DFT results

Q: What does MACE-MPA-0 (machine-learned potential) give for TlGa3Al2P6 [P3m1] (remark: without LO-TO splitting)?
A: The top optical phonon is 431 cm-1.

Task: estimate the DFT-PBEsol result for Sr<sub>2</sub>CrNbO<sub>6</sub> [C2/m, #12] (pressure: 6 GPa) (remark: not the ground state; without LO-TO splitting).
Answer: top optical phonon 835 cm-1

Q: What does MACE-MPA-0 (machine-learned potential) give for InAlPSb [R3m] (+2.4% uniaxial strain along [1-100]) (remark: without LO-TO splitting)?
A: The top optical phonon is 401 cm-1.

Q: What does GFN1-xTB (tight binding) give for SnSi<sub>5</sub> [P3m1, #156] (remark: without LO-TO splitting)?
A: The top optical phonon is 466 cm-1.

Task: estimate the DFT-HSE06 result for Ba2AgCu [R3m] (remark: without LO-TO splitting).
Answer: top optical phonon 124 cm-1

Q: What does DFT-r2SCAN give for MgBe<sub>3</sub>S<sub>2</sub>Te<sub>2</sub> [R3m, #160] (remark: without LO-TO splitting)?
A: The top optical phonon is 612 cm-1.

Task: estimate the MACE-MPA-0 (machine-learned potential) result for ScCoPdIn [F-43m, #216] (remark: without LO-TO splitting).
Answer: top optical phonon 195 cm-1

Task: estimate the DFT-PBEsol result for Ag<sub>2</sub>AlGaSSe<sub>3</sub> [P1, #1] (remark: without LO-TO splitting).
Answer: top optical phonon 403 cm-1

Q: What does PET-OMAD-S (machine-learned potential) give for WMo<sub>2</sub> [Fmmm, #69] (remark: without LO-TO splitting)?
A: The top optical phonon is 236 cm-1.

Q: What does DFT-PBEsol give for MgCdSSe [P3m1, #156] (pressure: 3 GPa) (remark: without LO-TO splitting)?
A: The top optical phonon is 358 cm-1.

Q: What does PET-OMAD-S (machine-learned potential) give for Y<sub>2</sub>AlSi<sub>2</sub> [Immm, #71] ((001) in-plane biaxial strain of -1%) (remark: without LO-TO splitting)?
A: The top optical phonon is 399 cm-1.

Q: What does DFT-PBEsol give for Hg<sub>7</sub>Se<sub>6</sub>Te [R3m, #160] (pressure: 1 GPa) (remark: without LO-TO splitting)?
A: The top optical phonon is 181 cm-1.

Task: estimate the PET-OMat-S+D3(BJ) (machine-learned potential) result for OF<sub>2</sub> [I4<sub>1</sub>/amd, #141] (pressure: 0.5 GPa) (remark: without LO-TO splitting).
Answer: top optical phonon 948 cm-1

Task: estimate the DFT-r2SCAN result for GeZr<sub>3</sub>O<sub>8</sub> [I-42m, #121] (remark: without LO-TO splitting).
Answer: top optical phonon 763 cm-1

Q: What does MACE-MPA-0 (machine-learned potential) give for AuGeAs<sub>2</sub> [C2/m, #12] (remark: without LO-TO splitting)?
A: The top optical phonon is 216 cm-1.

Q: What does DFT-HSE06 give for LiCu<sub>3</sub> [Pm-3m, #221] ([110], [001] shear strain component = +3.6%) (remark: without LO-TO splitting)?
A: The top optical phonon is 407 cm-1.

Q: What does DFT-PBEsol give for Mg<sub>2</sub>HgZnS<sub>4</sub> [P3m1, #156] (pressure: 2 GPa) (remark: without LO-TO splitting)?
A: The top optical phonon is 393 cm-1.

Task: estimate the DFT-PBEsol result for Zn<sub>2</sub>SnO<sub>4</sub> [Cmmm, #65] (remark: without LO-TO splitting).
Answer: top optical phonon 636 cm-1
Experiment gives Zn2SnO4 (inverse spinel, Fd-3m) a highest zone-centre phonon of 667 cm⁻¹ (ceramic, 300 K, Raman spectroscopy).

Task: estimate the DFT-PBEsol result for BAl<sub>3</sub>Sb<sub>4</sub> [R3m, #160] (pressure: 1.5 GPa) (remark: without LO-TO splitting).
Answer: top optical phonon 553 cm-1

Task: estimate the DFT-HSE06 result for AgPdAu<sub>6</sub> [I4/mmm, #139] (remark: without LO-TO splitting).
Answer: top optical phonon 161 cm-1

Q: What does DFT-HSE06 give for SrRhGa [P4/nmm, #129] (remark: without LO-TO splitting)?
A: The top optical phonon is 234 cm-1.

Q: What does vdW-DF3-opt2 give for TeS<sub>2</sub> [R-3m, #166] ((0001) in-plane biaxial strain of -3%) (remark: without LO-TO splitting)?
A: The top optical phonon is 319 cm-1.

Task: estimate the DFT-PBEsol result for tetragonal Na2TlPSe4 [I-42m, No. 121] (remark: doubtful; without LO-TO splitting).
Answer: top optical phonon 411 cm-1

Task: estimate the DFT-r2SCAN result for Ga<sub>3</sub>AlP<sub>2</sub>As<sub>2</sub> [P3m1, #156] (ε = +2.4% along [1-100], all other strain components zero) (remark: without LO-TO splitting).
Answer: top optical phonon 410 cm-1

Task: estimate the DFT-PBEsol result for Sc<sub>2</sub>RhZn [P4/mmm, #123] (remark: without LO-TO splitting).
Answer: top optical phonon 264 cm-1

Task: estimate the DFT-PBEsol result for Mg<sub>2</sub>NiN<sub>2</sub> [C2/m, #12] ((001) plane strained biaxially by +3%, remaining dimensions unchanged) (remark: without LO-TO splitting).
Answer: top optical phonon 706 cm-1

Task: estimate the DFT-r2SCAN result for zircon-type YVO<sub>4</sub> (remark: without LO-TO splitting).
Answer: top optical phonon 916 cm-1
In the lab, it shows a highest zone-centre phonon of 892 cm⁻¹ (Raman scattering).

Task: estimate the DFT-r2SCAN result for chalcopyrite AgAlTe<sub>2</sub> (uniaxial [110] strain of +1.6%) (remark: without LO-TO splitting).
Answer: top optical phonon 312 cm-1

Q: What does Stillinger-Weber (force field) give for ordered CdS<sub>0.5</sub>Te<sub>0.5</sub> [Pmn2<sub>1</sub>, #31] (pressure: 1.5 GPa) (remark: without LO-TO splitting)?
A: The top optical phonon is 367 cm-1.

Task: estimate the DFT-PBEsol result for Zr2CuAl2 [P4/mbm] (remark: without LO-TO splitting).
Answer: top optical phonon 392 cm-1

Task: estimate the SevenNet-0 (machine-learned potential) result for BaSi<sub>2</sub> [P6/mmm, #191] ((11-20) in-plane biaxial strain of -3%) (remark: without LO-TO splitting).
Answer: top optical phonon 307 cm-1
Experimentally, BaSi2 (orthorhombic, Pnma) has a highest zone-centre phonon of 486 cm⁻¹ (film, Raman microscopy).

Q: What does DFT-PBEsol give for Ag3InSnBi [R3] (remark: without LO-TO splitting)?
A: The top optical phonon is 201 cm-1.